{"compound": "UPtAl", "space_group": "P-62m", "method": "PBEsol", "N(E) within ~0.2 eV of EF [states/eV per atom]": 1.704, "DOS spin polarization near EF [%]": 69.23, "largest local spin magnetic moment μ_spin [μB]": 1.732, "experiment": "ordered moment 1.18 μB (for U, 2 K, polarised neutron diffraction in 9.6 T)"}
{"compound": "tetragonal ZnPdTi2", "space_group": "I4/mmm, No. 139", "method": "mBEEF", "N(E) within ~0.2 eV of EF [states/eV per atom]": 1.127, "average band velocity magnitude at EF [10⁵ m/s]": 3.796}
{"compound": "orthorhombic SnRh5", "space_group": "Cmmm, No. 65", "system": "(010)-oriented surface, 5.8 Å film", "method": "r2SCAN+SOC", "N(E) within ~0.2 eV of EF [states/eV per atom]": 1.421}
{"compound": "monoclinic Sn2AuPd8", "space_group": "C2/m, No. 12", "system": "(110)-oriented surface, 7.8 Å film", "method": "LDA", "N(E) within ~0.2 eV of EF [states/eV per atom]": 0.484}
{"compound": "rhombohedral InPt4Sc3", "space_group": "R-3m, No. 166", "method": "r2SCAN+SOC", "N(E) within ~0.2 eV of EF [states/eV per atom]": 0.471}
{"compound": "Ag2Cu3", "space_group": "P4/mmm", "method": "PBEsol", "N(E) within ~0.2 eV of EF [states/eV per atom]": 0.305}
{"compound": "tetragonal ZrCaP", "space_group": "P4/nmm, No. 129", "method": "PBEsol", "N(E) within ~0.2 eV of EF [states/eV per atom]": 0.354}
{"compound": "RuCoCu2Al5", "space_group": "Imm2", "method": "MS-PBEl", "N(E) within ~0.2 eV of EF [states/eV per atom]": 0.461, "DOS spin polarization near EF [%]": 17.08, "largest local spin magnetic moment μ_spin [μB]": 1.624}
{"compound": "rhombohedral Sn4CuCo2", "space_group": "R-3m, No. 166", "system": "(10-11)-oriented surface, 7.0 Å film", "method": "r2SCAN+rVV10", "N(E) within ~0.2 eV of EF [states/eV per atom]": 0.688}
{"compound": "Cu2GeSTe2", "space_group": "Imm2", "system": "(100) surface, 8.3 Å film", "method": "vdW-DF3-opt1", "N(E) within ~0.2 eV of EF [states/eV per atom]": 0.593}
{"compound": "Ba2ZnIn", "system": "(110) film, about 14 Å thick, with Y for the outermost Ba", "method": "r2SCAN", "remark": "doubtful", "N(E) within ~0.2 eV of EF [states/eV per atom]": 0.580}
{"compound": "monoclinic Cr2Y2CSi2", "space_group": "C2/m, No. 12", "system": "(100)-oriented surface, 8.5 Å film", "method": "r2SCAN+rVV10", "N(E) within ~0.2 eV of EF [states/eV per atom]": 0.497, "DOS spin polarization near EF [%]": 30.61, "largest local spin magnetic moment μ_spin [μB]": 3.097}
{"compound": "La5FeAg2", "system": "(010) film, about 12 Å thick (on the ordered crystal's own axes), with Ce for the outermost La", "method": "PBEsol", "N(E) within ~0.2 eV of EF [states/eV per atom]": 1.898}
{"compound": "rhombohedral Bi4AuPd2", "space_group": "R-3m, No. 166", "system": "(10-11)-oriented surface, 3.9 Å film", "method": "mBEEF", "N(E) within ~0.2 eV of EF [states/eV per atom]": 0.171}
{"compound": "tetragonal PdSr3Ba", "space_group": "I4mm, No. 107", "system": "(100)-oriented surface, 6.0 Å film", "method": "r2SCAN+SOC", "N(E) within ~0.2 eV of EF [states/eV per atom]": 0.732}
{"compound": "BaSr4Ca8", "space_group": "C2/m", "system": "(110) surface, 10.3 Å film", "method": "HSE06", "N(E) within ~0.2 eV of EF [states/eV per atom]": 1.069}
{"compound": "B2 neptunium arsenide", "system": "(110)-oriented surface, 7.3 Å film", "method": "r2SCAN", "N(E) within ~0.2 eV of EF [states/eV per atom]": 0.831, "DOS spin polarization near EF [%]": 85.15, "largest local spin magnetic moment μ_spin [μB]": 4.002}
{"compound": "monoclinic Sn2Ti2NbS10", "space_group": "C2/m, No. 12", "system": "two-dimensional structure, 1 layer", "method": "MVS", "N(E) within ~0.2 eV of EF [states/eV per atom]": 0.187}
{"compound": "Cr2Ti", "system": "(10-10)-cut slab, about 8 Å thick", "method": "optPBE-vdW", "N(E) within ~0.2 eV of EF [states/eV per atom]": 1.155}
{"compound": "cubic AgS2", "space_group": "Pa-3, No. 205", "system": "(001)-oriented surface, 6.1 Å film", "method": "BEEF-vdW", "N(E) within ~0.2 eV of EF [states/eV per atom]": 0.813}
{"compound": "tetragonal GaPt2CaSi", "space_group": "P4/nmm, No. 129", "system": "(100)-oriented surface, 8.3 Å film", "method": "r2SCAN", "N(E) within ~0.2 eV of EF [states/eV per atom]": 0.467}
{"compound": "Mg2Ir2Si", "space_group": "P4/mbm", "system": "(100) surface, 9.1 Å film", "method": "r2SCAN", "remark": "doubtful", "N(E) within ~0.2 eV of EF [states/eV per atom]": 0.474}
{"compound": "GaCoSc2", "system": "(110)-cut slab, about 9 Å thick, with Cu for the outermost Ga", "method": "PBEsol", "N(E) within ~0.2 eV of EF [states/eV per atom]": 0.893}
{"compound": "orthorhombic Mo2WVSi8", "space_group": "Cmm2, No. 35", "system": "(010)-oriented surface, 7.8 Å film", "method": "MGGAC", "N(E) within ~0.2 eV of EF [states/eV per atom]": 0.480}